scheelite-type ScVO4, (001)-plane biaxial strain: +0.75%; DD-r2SCANH; theoretical min. direct gap 4.363 eV [experimental value: unstrained ScVO4 (I41/amd): optical gap = 3.49 eV (77 K, lowest band of the luminescence excitation spectrum)]
AgMnAlTe3 (Cm, #8); r²SCAN (remark: not the ground state); formation energy from the elements -0.5 eV atom⁻¹
LaCo2B2 (I4/mmm), -3% biaxial strain in the (001) plane; GGA-PBEsol; theoretical bandgap 0.0 eV [experimental value: unstrained LaCo2B2 (I4/mmm): band gap = 0 eV (metallic, no gap)]
In2GaTe2Se (P-3m1, #164), (11-20)-plane biaxial strain: +1.5%; GGA-PBEsol; electron-phonon interaction constant lambda 0.815; electron mean free path at 300 K 4.669 nm